First-principles data

Q: What does DFT-r2SCAN give for rhombohedral titanium indium nitride (Ti2In2N) in R-3m?
A: The resistivity from phonons at 300 K (in the basal plane) is 30.43 μΩ cm, the resistivity from phonons at 300 K (along c) is 91.41 μΩ cm, the electron-phonon coupling constant λ is 1.098 and the electrons' mean free path at 300 K is 6.338 nm.

Task: estimate the DFT-r2SCAN result for tetragonal Mg-Ni-In compound MgNi2In in P4/mmm.
Answer: resistivity from phonons at 300 K (in the basal plane) 8.298 μΩ cm, resistivity from phonons at 300 K (along c) 6.772 μΩ cm, electron-phonon coupling constant λ 0.245 and electrons' mean free path at 300 K 13.45 nm

Task: estimate the DFT-r2SCAN result for CaRuNiSi2 in I-4m2.
Answer: resistivity from phonons at 300 K (in the basal plane) 14.95 μΩ cm, resistivity from phonons at 300 K (along c) 10.99 μΩ cm, electron-phonon coupling constant λ 0.219 and electrons' mean free path at 300 K 12.31 nm

Task: estimate the DFT-r2SCAN result for tetragonal Hf-Zr-Mo-Ga compound HfZrMoGa in P4mm.
Answer: resistivity from phonons at 300 K (in the basal plane) 21.99 μΩ cm, resistivity from phonons at 300 K (along c) 44.44 μΩ cm, electron-phonon coupling constant λ 0.430 and electrons' mean free path at 300 K 5.833 nm

Q: What does DFT-r2SCAN give for tetragonal Y-Sc-Zn compound Y2ScZn3 in P4/mmm?
A: The resistivity from phonons at 300 K (in the basal plane) is 39.23 μΩ cm, the resistivity from phonons at 300 K (along c) is 52.52 μΩ cm, the electron-phonon coupling constant λ is 0.477 and the electrons' mean free path at 300 K is 3.099 nm.

Q: What does DFT-PBEsol give for tetragonal Ti-Al compound Ti3Al in I4/mmm (at the lattice parameters of Ti3In)?
A: The resistivity from phonons at 300 K (in the basal plane) is 45.04 μΩ cm, the resistivity from phonons at 300 K (along c) is 132.8 μΩ cm, the electron-phonon coupling constant λ is 0.453 and the electrons' mean free path at 300 K is 2.595 nm.
Experiment gives unstrained Ti3Al (P63/mmc) a resistivity of 210 μΩ cm.

Task: estimate the DFT-r2SCAN result for tetragonal ruthenium cobalt nickel silicide (RuCo2NiSi8) in P4/mmm (+2% biaxial strain parallel to (001)).
Answer: resistivity from phonons at 300 K (in the basal plane) 35.99 μΩ cm, resistivity from phonons at 300 K (along c) 43.39 μΩ cm, electron-phonon coupling constant λ 1.108 and electrons' mean free path at 300 K 3.724 nm

Task: estimate the DFT-PBEsol result for rhombohedral hafnium tantalum nitride (Hf2TaN2) in R3m.
Answer: resistivity from phonons at 300 K (in the basal plane) 70.92 μΩ cm, resistivity from phonons at 300 K (along c) 77.04 μΩ cm, electron-phonon coupling constant λ 0.535 and electrons' mean free path at 300 K 3.857 nm

Task: estimate the DFT-r2SCAN result for tetragonal barium silver zinc arsenide (BaAgZnAs2) in I-4m2 (at the lattice parameters of BaCuZnAs2).
Answer: resistivity from phonons at 300 K (in the basal plane) 47.60 μΩ cm, resistivity from phonons at 300 K (along c) 60.55 μΩ cm, electron-phonon coupling constant λ 0.629 and electrons' mean free path at 300 K 4.076 nm

Task: estimate the DFT-r2SCAN result for trigonal Lu-Zr-Al compound LuZr3Al8 in P3m1.
Answer: resistivity from phonons at 300 K (in the basal plane) 30.28 μΩ cm, resistivity from phonons at 300 K (along c) 34.12 μΩ cm, electron-phonon coupling constant λ 0.170 and electrons' mean free path at 300 K 9.239 nm

Q: What does DFT-r2SCAN give for hexagonal hafnium zirconium vanadium nitride (HfZr2VN4) in P-6m2?
A: The resistivity from phonons at 300 K (in the basal plane) is 118.1 μΩ cm, the resistivity from phonons at 300 K (along c) is 57.21 μΩ cm, the electron-phonon coupling constant λ is 0.743 and the electrons' mean free path at 300 K is 2.202 nm.

Task: estimate the DFT-r2SCAN result for ZrTi2Si2 in P4/mbm.
Answer: resistivity from phonons at 300 K (in the basal plane) 33.43 μΩ cm, resistivity from phonons at 300 K (along c) 17.64 μΩ cm, electron-phonon coupling constant λ 0.337 and electrons' mean free path at 300 K 5.059 nm

Task: estimate the DFT-r2SCAN result for SrNiCuSi in R3m.
Answer: resistivity from phonons at 300 K (in the basal plane) 8.185 μΩ cm, resistivity from phonons at 300 K (along c) 164.7 μΩ cm, electron-phonon coupling constant λ 0.272 and electrons' mean free path at 300 K 11.78 nm

Task: estimate the DFT-r2SCAN result for ZrRhAl5 in P4/mmm.
Answer: resistivity from phonons at 300 K (in the basal plane) 9.844 μΩ cm, resistivity from phonons at 300 K (along c) 13.93 μΩ cm, electron-phonon coupling constant λ 0.272 and electrons' mean free path at 300 K 14.86 nm

Q: What does DFT-PBEsol give for hexagonal Ta-Rh compound TaRh3 in P63/mmc?
A: The resistivity from phonons at 300 K (in the basal plane) is 11.18 μΩ cm, the resistivity from phonons at 300 K (along c) is 9.590 μΩ cm, the electron-phonon coupling constant λ is 0.265 and the electrons' mean free path at 300 K is 10.92 nm.

Q: What does DFT-r2SCAN give for rhombohedral Sr-Mg-Cu compound SrMgCu2 in R3m (at the lattice parameters of SrMgZn2)?
A: The resistivity from phonons at 300 K (in the basal plane) is 10.98 μΩ cm, the resistivity from phonons at 300 K (along c) is 29.25 μΩ cm, the electron-phonon coupling constant λ is 0.344 and the electrons' mean free path at 300 K is 10.66 nm.

Task: estimate the DFT-r2SCAN result for hexagonal hafnium zirconium vanadium nitride (HfZrVN3) in P63mc.
Answer: resistivity from phonons at 300 K (in the basal plane) 54.69 μΩ cm, resistivity from phonons at 300 K (along c) 54.62 μΩ cm, electron-phonon coupling constant λ 0.342 and electrons' mean free path at 300 K 6.926 nm

Task: estimate the DFT-r2SCAN result for tetragonal Ru-Rh-Al compound Ru4RhAl5 in P4/m.
Answer: resistivity from phonons at 300 K (in the basal plane) 10.70 μΩ cm, resistivity from phonons at 300 K (along c) 7.575 μΩ cm, electron-phonon coupling constant λ 0.316 and electrons' mean free path at 300 K 9.739 nm

Q: What does DFT-r2SCAN give for hexagonal zirconium titanium tin phosphide (Zr3Ti3Sn2P) in P-62m (at the lattice parameters of Zr3Ti3Ge2P) (remark: doubtful)?
A: The resistivity from phonons at 300 K (in the basal plane) is 93.28 μΩ cm, the resistivity from phonons at 300 K (along c) is 20.65 μΩ cm, the electron-phonon coupling constant λ is 0.131 and the electrons' mean free path at 300 K is 10.85 nm.

Task: estimate the DFT-r2SCAN result for tetragonal Hf-Zr-Cu compound Hf2Zr3Cu in P4/mmm.
Answer: resistivity from phonons at 300 K (in the basal plane) 51.35 μΩ cm, resistivity from phonons at 300 K (along c) 84.75 μΩ cm, electron-phonon coupling constant λ 0.790 and electrons' mean free path at 300 K 2.421 nm

Q: What does DFT-r2SCAN give for hexagonal tantalum titanium boride (Ta2TiB6) in P6/mmm?
A: The resistivity from phonons at 300 K (in the basal plane) is 6.282 μΩ cm, the resistivity from phonons at 300 K (along c) is 6.091 μΩ cm, the electron-phonon coupling constant λ is 0.405 and the electrons' mean free path at 300 K is 13.21 nm.

Task: estimate the DFT-r2SCAN result for hexagonal Hf-Pd-Al compound HfPd2Al in P63/mmc.
Answer: resistivity from phonons at 300 K (in the basal plane) 18.50 μΩ cm, resistivity from phonons at 300 K (along c) 39.04 μΩ cm, electron-phonon coupling constant λ 0.441 and electrons' mean free path at 300 K 6.396 nm
In the lab, HfPd2Al (Fm-3m) shows an electron–phonon coupling constant of 0.68 (polycrystal, by McMillan's formula, inverted McMillan formula from Tc and the Debye temperature).

Q: What does DFT-r2SCAN give for trigonal cobalt gallium germanide (Co2GaGe2) in P-3m1?
A: The resistivity from phonons at 300 K (in the basal plane) is 10.24 μΩ cm, the resistivity from phonons at 300 K (along c) is 20.18 μΩ cm, the electron-phonon coupling constant λ is 0.178 and the electrons' mean free path at 300 K is 14.56 nm.

Q: What does DFT-r2SCAN give for tetragonal Sc4PS4 in I4/m?
A: The resistivity from phonons at 300 K (in the basal plane) is 33.62 μΩ cm, the resistivity from phonons at 300 K (along c) is 34.58 μΩ cm, the electron-phonon coupling constant λ is 0.248 and the electrons' mean free path at 300 K is 8.693 nm.

Task: estimate the DFT-r2SCAN result for tetragonal yttrium zirconium telluride (YZrTe) in P4/nmm (at the lattice parameters of ScZrTe).
Answer: resistivity from phonons at 300 K (in the basal plane) 16.07 μΩ cm, resistivity from phonons at 300 K (along c) 55.06 μΩ cm, electron-phonon coupling constant λ 0.368 and electrons' mean free path at 300 K 9.419 nm

Task: estimate the DFT-r2SCAN result for tetragonal Ca-Pt-Al compound CaPtAl3 in I4mm.
Answer: resistivity from phonons at 300 K (in the basal plane) 12.45 μΩ cm, resistivity from phonons at 300 K (along c) 12.06 μΩ cm, electron-phonon coupling constant λ 0.381 and electrons' mean free path at 300 K 10.23 nm

Task: estimate the DFT-PBEsol result for trigonal tantalum zirconium molybdenum phosphide (Ta2ZrMoP4) in P3m1 (remark: doubtful).
Answer: resistivity from phonons at 300 K (in the basal plane) 45.81 μΩ cm, resistivity from phonons at 300 K (along c) 107.5 μΩ cm, electron-phonon coupling constant λ 0.188 and electrons' mean free path at 300 K 7.455 nm

Task: estimate the DFT-r2SCAN result for tetragonal Ta-Zn-Pt-Ni compound TaZnPtNi in I-4m2.
Answer: resistivity from phonons at 300 K (in the basal plane) 31.73 μΩ cm, resistivity from phonons at 300 K (along c) 158.5 μΩ cm, electron-phonon coupling constant λ 0.519 and electrons' mean free path at 300 K 4.067 nm

Q: What does DFT-r2SCAN give for ZrWSi in P-62m (remark: doubtful)?
A: The resistivity from phonons at 300 K (in the basal plane) is 249.0 μΩ cm, the resistivity from phonons at 300 K (along c) is 85.23 μΩ cm, the electron-phonon coupling constant λ is 1.155 and the electrons' mean free path at 300 K is 1.249 nm.

Task: estimate the DFT-r2SCAN result for Hf4AsC2S in P-6m2.
Answer: resistivity from phonons at 300 K (in the basal plane) 19.70 μΩ cm, resistivity from phonons at 300 K (along c) 62.30 μΩ cm, electron-phonon coupling constant λ 0.352 and electrons' mean free path at 300 K 7.280 nm

Task: estimate the DFT-r2SCAN result for hexagonal V4InSiC2 in P-6m2.
Answer: resistivity from phonons at 300 K (in the basal plane) 25.57 μΩ cm, resistivity from phonons at 300 K (along c) 92.24 μΩ cm, electron-phonon coupling constant λ 0.332 and electrons' mean free path at 300 K 5.237 nm

Q: What does DFT-PBEsol give for Ca3Cd2 in P-3m1 (on the lattice of Ca3Ag2)?
A: The resistivity from phonons at 300 K (in the basal plane) is 38.48 μΩ cm, the resistivity from phonons at 300 K (along c) is 23.64 μΩ cm, the electron-phonon coupling constant λ is 0.165 and the electrons' mean free path at 300 K is 10.96 nm.